Measurements on unstrained MgSe (zinc blende, F-43m) find a band gap of 4.05 eV (300 K). When wurtzite magnesium selenide (-1.5% uniaxial strain along [11-20]) is calculated with hybrid DFT (HSE06), the theoretical direct gap E_g,dir is 3.676 eV, the m_h* (harmonic average over directions) is 0.582 mₑ, the E(ε) − E(0) is 0.886 meV/atom and the σ (uniaxial, tension positive) is -0.747 GPa.
We ran DFT (r2SCAN) on K₃NaAg₂SbBi (P1) and found that its atomic volume is 33.0 Å³ per atom.
When the lanthanum tin oxide La₆Sn₃O₂ (I4/mmm) (+1.6% biaxial strain in the (001) plane) is calculated with MACE-MPA-0 (machine-learned potential), the E(ε) − E(0) is 4.431 meV/atom and the average of the two in-plane principal stresses (tension taken as positive) is 1.483 GPa.
We ran DFT (PBEsol) on BeCd₂Te₂Se (Cm) (remark: doubtful) and found that its average electronic part of the relative permittivity is 8.321 and its directionally averaged long-wavelength refractive index is 2.885.
When AgGaO2 (Pna21) is calculated with HSEsol, the optical absorption threshold at 10 per micron is 3.548 eV, the reflectance at 589 nm is 13.80 %, the RI at 589 nm is 2.118, the extinction coefficient k at 589 nm is 0.328, the RI at 193 nm is 1.992 and the extinction coefficient k at 193 nm is 0.551.
We ran rev-vdW-DF2 on LiSbO₂ (P2₁/m) and found that its bulk elastic modulus is 24 GPa.
When intermetallic FeNi₂Al₃ (P4/mmm) is calculated with DFT (PBEsol), the E_form is -0.59 eV per atom.
We ran mBJ on CaGeS₂ (Fd3̄m) and found that its theoretical band gap is 2.68 eV.
We ran DFT (r2SCAN) on the vanadium platinum boride V₂Pt₆B (Fm3̄m) and found that its E_form is -0.40 eV per atom.
When intermetallic Hf₃TaMn₄ (P4/mmm) is calculated with MACE-MPA-0 (machine-learned potential), the Voigt–Reuss–Hill shear modulus is 88.81 GPa, the Hill-averaged Young's modulus is 224.9 GPa, the C11 is 300.2 GPa, the C12 is 91.65 GPa, the C13 is 93.10 GPa and the C33 is 286.7 GPa.
When Y2Pt2In (P4/mbm) is calculated with r²SCAN+SOC (remark: doubtful), the average DOS within approximately ±0.2 eV of the Fermi level is 0.512 states/eV per atom.
We ran PBEsol+DMFT on the cobalt hafnium germanide Co₂Hf₃Ge₄ (C2/m) and found that its theoretical band gap is 0.00 eV.
We ran DFT (r2SCAN) on intermetallic CoNiFe₆ (Cmmm) and found that its magnetization M is 2.34 μB/atom.
When C54 titanium digermanide (+0.5% biaxial strain in the (010) plane) is calculated with WC, the average DOS within approximately ±0.2 eV of the Fermi level is 0.374 states/eV per atom.
When Sr₂Ca₂SiGe (Imma) is calculated with hybrid DFT (HSE06), the theoretical band gap is 0.84 eV.
In experiments on C10H24Cu2N4O8 (P-1), the volume is 8.57 Å³/atom (123 K, diffraction). We ran DFT-LDA on C₁₀H₂₄Cu₂N₄O₈ (P1̄) (remark: not the ground state; doubtful) and found that its atomic volume is 7.6 Å³ per atom.
We ran rev-vdW-DF2 on the yttrium silver selenide Y₅AgSe₈ (I4̄) (remark: doubtful: it includes the strain energy of another functional's geometry) and found that its E_form is -1.72 eV per atom.
When CoRu7 (Fm-3m) is calculated with DFT (r2SCAN), the theoretical band gap is 0.00 eV.
We ran optB86b-vdW on the lead magnesium sulfide PbMgS₂ (P3m1) (at 2 GPa) and found that its effective mass of electrons is 0.49 mₑ.
When intermetallic Ti₅MoRu₄ (P4/mmm) is calculated with DFT (PBEsol), the C33 is 398.2 GPa, the C44 is 80.49 GPa, the polycrystalline Poisson's ratio ν (Hill average) is 0.309, the longitudinal wave velocity of the polycrystalline aggregate is 6.421 km/s, the S-wave velocity of the polycrystalline material is 3.374 km/s and the Debye temperature from elastic constants is 462.1 K.
We ran MN12-SX on the aluminum silicide Al₆Si₅ (R3̄c) and found that its theoretical direct gap E_g,dir is 1.389 eV and its m_h* (harmonic average over directions) is 0.388 mₑ.
We ran BEEF-vdW on Ga4NAs3 (Pmm2) and found that its atomic volume is 20.6 Å³ per atom.
We ran hybrid DFT (HSE06) on CsKO₈BrCl (R3m) and found that its cell length a is 5.946 Å, its unit-cell parameter c is 22.03 Å, its calculated density is 3.067 g/cc and its average nearest-neighbor distance is 1.789 Å.
We ran hybrid DFT (HSE06) on tin monosulfide (P2₁/m) (+1.5% biaxial strain in the (010) plane) and found that its maximum first-shell bond length around sulfur is 3.340 Å and its out-of-plane strain ε_⊥ for the (010) orientation is -0.748 %.